Crystal & Symmetry & Case & experiment & Method & Remark & Result \\
\hline
In2GaAlO4 & P-3m1 & - & - & DFT (PBEsol) & - & lattice constant a 2.947 Å; lattice constant c 12.99 Å \\
GaCuTe2 & R3m & Mg atom occupying a Cu lattice site, 1 of 7 replaced & - & DFT (PBEsol) & - & lattice constant a 4.306 Å; lattice constant c 20.69 Å; mean distance from the doped site to its 4 nearest neighbours 2.762 Å; change in volume per atom 2.921 % \\
Pb4C3Ge & P-4m2 & B atom occupying a C lattice site (site 1 of 2), B doping level: 8.33% & - & DFT (r2SCAN) & - & lattice constant a 3.871 Å; lattice constant c 11.64 Å; mean distance from the doped site to its 4 nearest neighbours 2.340 Å; change in volume per atom -0.098 % \\
TiSi & Cmmm & Zr atom occupying a Ti lattice site, 1 of 16 replaced & - & DFT (PBEsol) & - & lattice constant a 3.631 Å; lattice constant b 4.165 Å; lattice constant c 3.794 Å; mean distance from the doped site to its 12 nearest neighbours 2.804 Å; change in volume per atom 1.616 % \\
hollandite-type Ir4KO8 & I4/m & F atom occupying an O lattice site (site 2 of 2), F doping level: 6.25% & - & DFT (PBE) & - & lattice constant a 10.09 Å; lattice constant c 3.210 Å; mean distance from the doped site to its 3 nearest neighbours 2.280 Å; change in volume per atom 0.143 % \\
Zr3Ge3N8 & R-3m & C atom occupying a N lattice site (next to 3 Ge and 1 Zr), 1 of 16 replaced & - & DFT (PBEsol) & - & lattice constant a 6.093 Å; lattice constant c 15.59 Å; mean distance from the doped site to its 4 nearest neighbours 2.123 Å; change in volume per atom 1.040 % \\
TaFePb2O6 & P4/mmm & - & - & DFT (PBEsol) & not the ground state & lattice constant a 3.946 Å; lattice constant c 8.036 Å; density 9.917 g/cm³; mean distance to the nearest neighbour 2.106 Å; mean distance from Fe to its 6 nearest neighbours 1.995 Å \\
Na2SiO3 & Cmc21 & - & a = 10.43, b = 6.02, c = 4.81 Å (diffraction, on the paper's own axes) & DFT (PBEsol) & - & lattice constant a 10.55 Å; lattice constant b 6.097 Å; lattice constant c 4.819 Å \\
Al2InP2As & Imm2 & Sn atom occupying an In lattice site, 1 of 5 replaced & - & DFT (PBEsol) & - & lattice constant a 3.985 Å; lattice constant b 12.12 Å; lattice constant c 5.660 Å; mean distance from the doped site to its 4 nearest neighbours 2.609 Å; change in volume per atom 0.182 % \\
YbGePI & R3m & - & - & rev-vdW-DF2 & - & lattice constant a 3.986 Å; lattice constant c 23.21 Å; density 6.296 g/cm³; mean distance to the nearest neighbour 2.782 Å; mean spacing of the layers 7.736 Å \\
ZrVMnOs & F-43m & - & - & DFT (PBE) & - & lattice constant a 6.200 Å; density 10.80 g/cm³; mean distance to the nearest neighbour 2.684 Å; shortest distance between two atoms 2.684 Å \\
TaSi3C2Ge2 & Pm & B substituting for C (4-fold site), 12.5% B & - & DFT (PBE) & - & lattice constant a 5.427 Å; lattice constant b 3.096 Å; lattice constant c 7.158 Å; mean distance from the doped site to its 4 nearest neighbours 1.982 Å; change in volume per atom 2.733 % \\
V5B2Si & Fmmm & C atom occupying a B lattice site, 1 of 8 replaced & - & DFT (r2SCAN) & - & lattice constant a 8.120 Å; lattice constant b 8.122 Å; lattice constant c 10.69 Å; mean distance from the doped site to its nearest neighbour 1.879 Å; change in volume per atom -0.738 % \\
ordered Ga0.75Al0.25As & Cm & Cd atom occupying an Al lattice site (site 1 of 2), 1 of 4 replaced & - & DFT (PBEsol) & - & lattice constant a 13.28 Å; lattice constant b 7.997 Å; lattice constant c 9.652 Å; mean distance from the doped site to its 4 nearest neighbours 2.576 Å; change in volume per atom 0.978 % \\
TiSSe & P63mc & - & - & PBE+D3(BJ) & - & lattice constant a 3.378 Å; lattice constant c 11.98 Å; density 4.455 g/cm³; mean distance to the nearest neighbour 2.467 Å; mean spacing of the layers 5.992 Å \\
orthorhombic PtSi & - & - & a = 5.93 Å (oP8, on the paper's own axes), density = 12.4 g/cm³ (orthorhombic, 298 K) & DFT (PBEsol) & - & lattice constant a 5.572 Å; lattice constant b 3.609 Å; lattice constant c 5.922 Å; density 12.45 g/cm³; mean distance to the nearest neighbour 2.422 Å; mean distance from Si to its 8 nearest neighbours 2.603 Å \\